Simulation summary

monoclinic BiSc2SbTe6 in #8 by PET-OMAD-S+D3(BJ) (machine-learned potential) → bulk elastic modulus 44 GPa
hexagonal niobium monocarbide (NbC) in #187 by PBEsol → bulk elastic modulus 287 GPa; vs experiment: NbC (Fm-3m): bulk modulus = 281 GPa (powder, synchrotron X-ray diffraction in a diamond anvil cell to 38 GPa)
Pt4Zn3Ga in I4/mmm by PBEsol → bulk elastic modulus 204 GPa
CuZnAs in P-3m1 by PET-MAD-S 1.6 (machine-learned potential) → bulk elastic modulus 87 GPa